## PdLi2Br6 (P-31m), 2D form, 1L
r2SCAN meta-GGA results
ionisation energy: 7.4 eV

## TlRbI2 (R-3m), (10-10) face, 7.2 Å thick film
N12-SX results
ionisation energy: 4.8 eV

## RaO (P6_3/mmc), (11-20) face, 3.9 Å thick film
r²SCAN+SOC results
ionisation energy: 2.3 eV

## SrMg2As2 (P-3m1), (10-11) surface, 6.8 Å film
DFT-LDA results
ionisation energy: 3.9 eV

## K4CsH5 (C2/m), (110) face, 11.5 Å thick film
r²SCAN+SOC results
ionisation energy: 3.5 eV

## CuGeO3, neutral O vacancy (site 2 of 3) in a sheet, 30-atom cell
r2SCAN meta-GGA results
remark: not the ground state; doubtful
ionisation energy: 6.5 eV

## TiTl2LiCl6, (10-10) thin film, roughly 12 angstroms thick, using the ordered phase's crystallographic axes, outermost chlorine atoms replaced by fluorine
r2SCAN meta-GGA results
ionisation energy: 4.5 eV

## Ca2CrNbO6 (P21/c), (010) surface, 5.5 Å film
r²SCAN+rVV10 results
remark: not the ground state
ionisation energy: 4.2 eV

## Li5NBr2 (Immm), (010) face, 6.0 Å thick film
HISS results
ionisation energy: 5.1 eV

## SnO (P212121), (010) surface, 10.9 Å film
HSE06 hybrid DFT results
ionisation energy: 5.2 eV
observed: SnO (P4/nmm): ionisation energy 4.65 eV (film, p-type, measured in air, photoelectron spectroscopy in air)

## MnGeO3 (C2/c), (001) face, 10.3 Å thick film
HSE06 hybrid DFT results
remark: not the ground state
ionisation energy: 6.1 eV

## La2SrS2F4 (I4/mmm), (100) face, 6.0 Å thick film
r²SCAN+SOC results
ionisation energy: 4.5 eV

## Zn2Cd3S2Se3 (R3m), (11-20) face, 6.1 Å thick film
optPBE-vdW results
ionisation energy: 5.9 eV

## SnSrO3 (Cmcm), (110) face, 9.2 Å thick film
r2SCAN meta-GGA results
ionisation energy: 5.2 eV
observed: SnSrO3 (Pnma): ionisation energy 7.923 eV (film, 11 nm, in situ UPS)

## KAuTe2 (P4/mbm), (100) surface, 12.1 Å film
DFT-LDA results
ionisation energy: 5.3 eV

## Ag2CaS2 (P-3m1), (11-20) face, 4.1 Å thick film
LDA+SOC results
ionisation energy: 4.8 eV

## β-Ni2P2O7, (110) face, 9.9 Å thick film
DFT (PBEsol) results
remark: not the ground state
ionisation energy: 6.4 eV

## LaSeCl (Pnma), (100) face, 18.8 Å thick film
HISS results
ionisation energy: 6.6 eV

## In2S3, 2D form
DFT-LDA results
ionisation energy: 6.9 eV

## Sr5N2Se2 (C2/m), (110) face, 9.2 Å thick film
r2SCAN meta-GGA results
ionisation energy: 3.6 eV

## CuGe2As3 (Cc), (010) face, 11.9 Å thick film
HSEsol results
ionisation energy: 4.8 eV

## Ca2MnI6, sheet
HISS results
ionisation energy: 7.5 eV

## Ga3In2As3Sb2 (Imm2), (100) face, 4.2 Å thick film
HSE06 hybrid DFT results
ionisation energy: 5.4 eV

## BiBaLi (P4/nmm), (100) face, 10.0 Å thick film
WC results
ionisation energy: 2.6 eV